Calculated properties

Q: What does LDA give for InSe (F-43m) (remark: doubtful: it includes the strain energy of another functional's geometry)?
A: The E − E(R3m) is 280.7 meV atom⁻¹.

Task: estimate the PBEsol result for NaFeAs (P4/nmm) (+1.2% biaxial strain in the (001) plane).
Answer: electronic density of states near the Fermi level (within about 0.2 eV) 0.487 states/eV per atom, strain energy 1.796 meV atom⁻¹ and mean in-plane stress σ_∥ (positive = tensile) 1.526 GPa

Q: What does LDA give for rock salt silver(I) chloride (-1% isotropic strain within the (001) plane)?
A: The mass density is 6.240 g/cc, the mean NN distance is 2.652 Å, the smallest first-neighbour distance of silver is 2.652 Å, the maximum first-shell bond length around silver is 2.710 Å and the strain perpendicular to the (001) plane is 1.156 %.
Experiment gives unstrained AgCl (chlorargyrite, Fm-3m) a density of 5.55 g/cm³.

Q: What does HSE06+D3(BJ) give for 4H-silicon carbide (under 3 GPa)?
A: The computed direct gap E_g,dir is 4.415 eV.
Experimentally, SiC (3C, F-43m) at ambient pressure has a smallest direct gap of 6.0 eV (298 K).

Q: What does PBE0@PBE give for LiBS2 (lithium metathioborate) (R3m) (under 6 GPa)?
A: The computed direct gap E_g,dir is 3.159 eV.

Q: What does PBEsol give for ScN (scandium mononitride) (P63mc) (same cell size and shape as InN)?
A: The bulk modulus is 100 GPa.
In experiments on ScN (Fm-3m), the bulk modulus is 221 GPa (powder, synchrotron XRD in a diamond anvil cell to 53.9 GPa).

Task: estimate the GFN1-xTB (tight binding) result for SnSi5Ge6 (Pm) (uniaxial strain ε = +0.8% along [100]) (remark: doubtful: the gap is so narrow that the bands may be inverted).
Answer: hole effective mass m_h* harmonically averaged over directions 0.156 m₀

Q: What does PET-OMat-S (machine-learned potential) give for iron cobalt boride (Fe3CoB4) (Pm) (ε = +2% along [001], all other strain components zero)?
A: The strain energy is 3.446 meV atom⁻¹ and the σ (uniaxial, tension positive) is 6.873 GPa.

Task: estimate the PBE+D3(BJ) result for SeS2 (selenium disulfide) (C2) (-2% isotropic strain within the (010) plane).
Answer: wavenumber of the lowest-lying optical phonon at the Brillouin zone centre (negative if imaginary) 72.93 cm^-1 and one-third of the trace of the high-frequency dielectric tensor 8.786

Q: What does rev-vdW-DF2 give for MoWSSe3 (P3m1) (ε = +3% along [0001], all other strain components zero) (remark: doubtful)?
A: The average electron effective mass is 0.77 m₀.

Task: estimate the PBEsol result for cobalt hafnium zirconium silicide (Co4HfZrSi4) (Cmmm).
Answer: electronic density of states near the Fermi level (within about 0.2 eV) 0.511 states/eV per atom

Task: estimate the PBEsol result for intermetallic Cu2Al3 (P-3m1) (-1.6% isotropic strain within the (0001) plane).
Answer: computed band gap 0.00 eV

Task: estimate the SevenNet-l3i5 (machine-learned potential) result for Sn4STe3 (Pm).
Answer: G_Hill 13.58 GPa, VRH-averaged elastic modulus E 35.35 GPa, Poisson's ratio (Voigt–Reuss–Hill average) 0.301, polycrystalline P-wave velocity 2.851 km s⁻¹, aggregate shear-wave velocity V_S 1.520 km s⁻¹ and Debye temperature (elastic) 160.2 K

Task: estimate the r²SCAN result for zirconium titanium oxide (ZrTi3O8) (P2/m) ((010)-plane biaxial strain: -3%, cell clamped out of plane).
Answer: wavenumber of the lowest-lying optical phonon at the Brillouin zone centre (negative if imaginary) 56.82 cm^-1, one-third of the trace of the high-frequency dielectric tensor 6.362 and directionally averaged long-wavelength refractive index 2.522

Task: estimate the MACE-MPA-0 (machine-learned potential) result for nickel tin carbide (NiSnC) (F-43m).
Answer: E_f 1.16 eV atom⁻¹

Q: What does PBE+SOC give for β′-MgAg (uniaxial strain ε = +3% along [110])?
A: The wavenumber of the lowest-lying optical phonon at the Brillouin zone centre (negative if imaginary) is 181.8 cm^-1.

Task: estimate the PBEsol result for a nanosheet of WSe2 (tungsten diselenide).
Answer: CBM depth below vacuum 3.61 eV

Q: What does PET-OMat-S (machine-learned potential) give for Hf3N4 (hafnium(IV) nitride) (I-43d)?
A: The bulk modulus is 146 GPa.
Experiment gives Hf3N4 (cubic (c-Hf3N4), I-43d) a bulk modulus of 227 GPa.

Task: estimate the PET-OMAD-S (machine-learned potential) result for LiMgN (lithium magnesium nitride) (Pnma).
Answer: wavenumber of the lowest-lying optical phonon at the Brillouin zone centre (negative if imaginary) 153.0 cm^-1

Task: estimate the EAM (force field) result for intermetallic FePtPdNi (Pmmm) (-3% isotropic strain within the (010) plane).
Answer: average volume per atom 12.6 Å³/atom

Task: estimate the PBEsol result for ZrTaCN (P4/mmm) (-0.8% uniaxial strain along [001]).
Answer: average volume per atom 11.3 Å³/atom

Task: estimate the PET-OMat-S (machine-learned potential) result for orthorhombic platinum silicide (Pnma) (uniaxial strain ε = +1% along [001]).
Answer: strain energy 0.921 meV atom⁻¹ and σ (uniaxial, tension positive) 1.915 GPa

Task: estimate the PBEsol result for intermetallic NiRu (P4/mmm) (same cell size and shape as NiFe).
Answer: electronic density of states near the Fermi level (within about 0.2 eV) 1.166 states/eV per atom, G_Hill 187.2 GPa, VRH-averaged elastic modulus E 493.3 GPa, C11 683.7 GPa, C12 325.8 GPa and C13 370.8 GPa

Task: estimate the PBE result for a nanosheet of MoSeTe.
Answer: computed band gap 1.28 eV